Calculated properties

trigonal AuPbAs (P3m1) was studied in PBEsol (remark: without LO-TO splitting), where its top optical phonon equals 176 cm-1. Within HSE06+D3, rhombohedral ScFBrI (R3m) (remark: without LO-TO splitting) is found to have a top optical phonon of 337 cm-1. trigonal Rb6Te2SeS (P3) was studied in HSE06 (remark: without LO-TO splitting), where its top optical phonon equals 376 cm-1. Within r2SCAN, monoclinic MgH4O2Br2 (C2/m) (remark: without LO-TO splitting) is found to have a top optical phonon of 3600 cm-1. Within PBEsol, orthorhombic HfWGa (Imma) (remark: without LO-TO splitting) is found to have a top optical phonon of 323 cm-1. Within PET-MAD-S 1.6 (machine-learned potential), hexagonal MoRh (P-6m2) (remark: without LO-TO splitting) is found to have a top optical phonon of 219 cm-1. Within HSE06, cubic TiFeIrIn (F-43m) (remark: without LO-TO splitting) is found to have a top optical phonon of 252 cm-1. rhombohedral Ni2Co3 (R-3m) was studied in PBEsol (remark: without LO-TO splitting), where its top optical phonon equals 294 cm-1. Within PBEsol, Rb2CsNbSe4 (I-42m) (remark: without LO-TO splitting) is found to have a top optical phonon of 314 cm-1. Within r2SCAN, tetragonal ScAlN2 (P4/mmm) (under an applied pressure of 4.5 GPa) (remark: without LO-TO splitting) is found to have a top optical phonon of 672 cm-1. TaRh2B4 (Immm) (+1.5% uniaxial strain along [001], other dimensions held) was studied in r2SCAN (remark: without LO-TO splitting), where its top optical phonon equals 714 cm-1. Within r2SCAN, Zr2CoSi2 (C2/m) (+0.8% uniaxial strain along [010]) (remark: without LO-TO splitting) is found to have a top optical phonon of 416 cm-1. Within LDA, zinc-blende InN (under an applied pressure of 7.5 GPa) (remark: without LO-TO splitting) is found to have a top optical phonon of 505 cm-1. As measured, InN (F-43m) has a highest zone-centre phonon of 457 cm⁻¹ (film, Raman scattering). RbMgTlF4 (I4mm) was studied in PBEsol (remark: without LO-TO splitting), where its top optical phonon equals 430 cm-1. ScIn3N4 (P-43m) was studied in HSE06 (remark: without LO-TO splitting), where its top optical phonon equals 629 cm-1. tetragonal CuGa3Sb2Se2 (P-4m2) (lattice fixed to that of CuGa3As2Se2) was studied in PET-OMat-S (machine-learned potential) (remark: without LO-TO splitting), where its top optical phonon equals 264 cm-1. Within PBEsol, trigonal MgYAg2Si2 (P-3m1) (remark: without LO-TO splitting) is found to have a top optical phonon of 297 cm-1. Within PBEsol, tetragonal V5RuGe2 (P-4m2) (remark: without LO-TO splitting) is found to have a top optical phonon of 318 cm-1. GaAl3Sb4 (Amm2) was studied in r2SCAN (remark: without LO-TO splitting), where its top optical phonon equals 338 cm-1. galena (PbS) (Fm-3m) (uniaxial strain ∥ [110]: -1.5%) was studied in r2SCAN+rVV10 (remark: without LO-TO splitting), where its top optical phonon equals 75 cm-1. In experiments on unstrained PbS (Fm-3m), the highest zone-centre phonon is 65 cm⁻¹ (at 300 K). orthorhombic CSi7 (Amm2) was studied in r2SCAN (remark: without LO-TO splitting), where its top optical phonon equals 630 cm-1. hexagonal ScNiGa (P63/mmc) was studied in PBEsol (remark: without LO-TO splitting), where its top optical phonon equals 284 cm-1. Within HSE06, orthorhombic Ca3YLu2Rh6 (Cmmm) (remark: without LO-TO splitting) is found to have a top optical phonon of 243 cm-1. monoclinic AlB3SbAs3 (Pm) was studied in r2SCAN (remark: without LO-TO splitting), where its top optical phonon equals 652 cm-1. Within PBEsol, trigonal As2GaN3 (P3m1) (remark: without LO-TO splitting) is found to have a top optical phonon of 788 cm-1. Within HSEsol, rhombohedral Cu5Sn (R32) (remark: without LO-TO splitting) is found to have a top optical phonon of 230 cm-1. Within r2SCAN, In7N3Sb4 (R3) (at 4 GPa) (remark: without LO-TO splitting) is found to have a top optical phonon of 521 cm-1. triclinic SICl (P1) was studied in r2SCAN+D3(BJ) (remark: without LO-TO splitting), where its top optical phonon equals 476 cm-1. Within LDA, cubic MnRhTe (F-43m) (remark: without LO-TO splitting) is found to have a top optical phonon of 215 cm-1. triclinic Lu5ScWO12 (P1) was studied in r2SCAN (remark: without LO-TO splitting), where its top optical phonon equals 815 cm-1. Within PBEsol, LaTlSe2 (R-3m) (on the lattice of SmTlSe2) (remark: without LO-TO splitting) is found to have a top optical phonon of 165 cm-1. Within PBEsol, orthorhombic ThSF2 (Pmmn) (remark: without LO-TO splitting) is found to have a top optical phonon of 414 cm-1.